First-principles data

Calculations on YbFe2Ge2 (space group I4/mmm) (opposite spins on successive (110) layers) with r2SCAN meta-GGA yield a calculated electronic band gap of 0.00 eV. In experiments on YbFe2Ge2 (I4/mmm), the band gap is 0 eV (a metal, no gap).

With HSE06 hybrid DFT, we obtain for Cu3AgCd2Si2Se4Te4 (space group C2) (with the lattice vectors of Cu3AgCd2Si2S4Te4) a calculated electronic band gap of 1.26 eV.

With HSE06 hybrid DFT, we obtain for CsKMoOF5 (space group Imm2) (biaxially strained by +1% in the (010) plane) a calculated electronic band gap of 3.39 eV.

Calculations on C12H12N2Te2 (space group P-1) (at 4 GPa) with r2SCAN0 yield a calculated electronic band gap of 2.66 eV.

With rev-vdW-DF2, we obtain for gallium(II) sulfide (space group R-3m) (biaxially strained by -1% in the (10-10) plane) a calculated electronic band gap of 1.39 eV. Experiment gives GaS (3-layer polytype, R-3m) a band gap of 2.55 eV (film, room-temperature photoluminescence).

With SOGGA11, we obtain for MnPt2Zn (space group R-3m) a calculated electronic band gap of 0.00 eV.

Calculations on Ta2O5 (space group P-1) with M06 yield a calculated electronic band gap of 5.65 eV. Measurements on Ta2O5 (phase not stated) find a band gap of 3.9 eV.

Calculations on Zr2Fe2RhPdAl2 (space group P-4m2) (on the lattice of Ti2Fe2RhPdAl2) with HSE12s yield a calculated electronic band gap of 0.00 eV.